bromellite (beryllia), biaxially strained by +2.4% in the (10-10) plane, cell otherwise fixed by Tersoff (force field) (remark: without LO-TO splitting) => highest Γ-point phonon frequency 1149 1/cm [experimental value: unstrained BeO (bromellite, P63mc): highest zone-centre phonon = 1097 cm⁻¹ (Raman)]
GaTe (R3m), on the lattice of GaSe by PET-MAD-S 1.6+D3(BJ) (machine-learned potential) (remark: without LO-TO splitting) => highest Γ-point phonon frequency 340 1/cm [experimental value: unstrained GaTe (monoclinic layered, C2/m): highest zone-centre phonon = 283 cm⁻¹ (single crystal, 300 K, micro-Raman)]
zinc germanium nitride (No. 166) by LDA (remark: without LO-TO splitting) => highest Γ-point phonon frequency 644 1/cm [experimental value: ZnGeN2 (Pna21): highest zone-centre phonon = 785.9 cm⁻¹ (single crystal, polarized micro-Raman)]
LiF2H (No. 166), biaxial ε_∥ = -1%, (0001) plane by PBE (remark: without LO-TO splitting) => highest Γ-point phonon frequency 1644 1/cm
LaAlSi (I41md), +2% biaxial strain in the (001) plane, other dimensions held by PET-OMat-S (machine-learned potential) (remark: without LO-TO splitting) => highest Γ-point phonon frequency 395 1/cm [experimental value: unstrained LaAlSi (body-centered tetragonal, LaPtGe-type, I41md): highest zone-centre phonon = 422 cm⁻¹ (single crystal, 300 K, polarized Raman spectroscopy)]
cinnabar mercuric telluride (No. 152) by PBEsol (remark: without LO-TO splitting) => highest Γ-point phonon frequency 165 1/cm [experimental value: HgTe (zinc blende, F-43m): highest zone-centre phonon = 116 cm⁻¹ (film, 1.5 K, resonant Raman scattering)]
CuPt-ordered Ga2PAs by PBEsol (remark: without LO-TO splitting) => highest Γ-point phonon frequency 357 1/cm
marcasite-type iron diselenide by PBEsol (remark: without LO-TO splitting) => highest Γ-point phonon frequency 327 1/cm